Calculated properties

We ran OFR2 on Pb$_6$HfO$_8$ (Fm$\bar{3}$m, cubic) and found that its cell volume per atom is 17.7 A^3/atom.

We ran r2SCAN on ordered CdSe$_{0.5}$Te$_{0.5}$ (I$\bar{4}$2d, tetragonal) and found that its cell volume per atom is 31.9 A^3/atom.

We ran PBEsol on InAl$_2$As$_2$P (P3m1, trigonal) and found that its cell volume per atom is 23.6 A^3/atom.

When MgSc2Ag (Fm-3m) is calculated with PET-OMat-S (machine-learned potential), the cell volume per atom is 21.5 A^3/atom.

We ran PET-MAD-S 1.6 (machine-learned potential) on zinc telluride (Pnma, orthorhombic) (remark: doubtful: it relaxed to a cell whose proportions differ from the given one's by over 8%) and found that its cell volume per atom is 29.1 A^3/atom. In experiments on ZnTe (F-43m), the volume is 28.22 Å³/atom (diffraction).

When Li$_3$H$_2$At (I4/mmm, tetragonal) is calculated with r2SCAN, the cell volume per atom is 15.4 A^3/atom.

We ran r2SCAN+D3(BJ) on Rh2ZnGe (P4/mmm) and found that its cell volume per atom is 13.4 A^3/atom.

When Mg$_2$Rh$_2$Ge (C2/m, monoclinic) is calculated with PET-OMat-S (machine-learned potential), the cell volume per atom is 17.3 A^3/atom.

We ran optB88-vdW on VMoAs2 (P-3m1) and found that its cell volume per atom is 15.9 A^3/atom.

We ran HSE06+D3 on LaFCl2 (P63/mmc) and found that its cell volume per atom is 24.5 A^3/atom.

We ran HSE06 on tetragonal Ag2MgSiTe4 (I-42m) and found that its cell volume per atom is 31.3 A^3/atom.

When wurtzite aluminum phosphide is calculated with r2SCAN, the cell volume per atom is 20.5 A^3/atom.

We ran LDA on In$_2$S$_2$Te (I4$_1$md, tetragonal) and found that its cell volume per atom is 29.5 A^3/atom.

When LiLa2CuO2S2 (P-4m2) (-1.6% biaxial strain in the (100) plane) is calculated with PBEsol+D3, the cell volume per atom is 15.8 A^3/atom.

We ran AM05 on Ag$_3$Au$_2$Sn (C2, monoclinic) and found that its cell volume per atom is 17.6 A^3/atom.

When cesium zirconium chloride (P$\bar{3}$m1, trigonal) (+1.5% [1$\bar{1}$00] uniaxial strain) is calculated with vdW-DF-cx, the cell volume per atom is 30.2 A^3/atom. In the lab, unstrained Cs2ZrCl6 (Fm-3m) shows a volume of 31.31 Å³/atom (diffraction).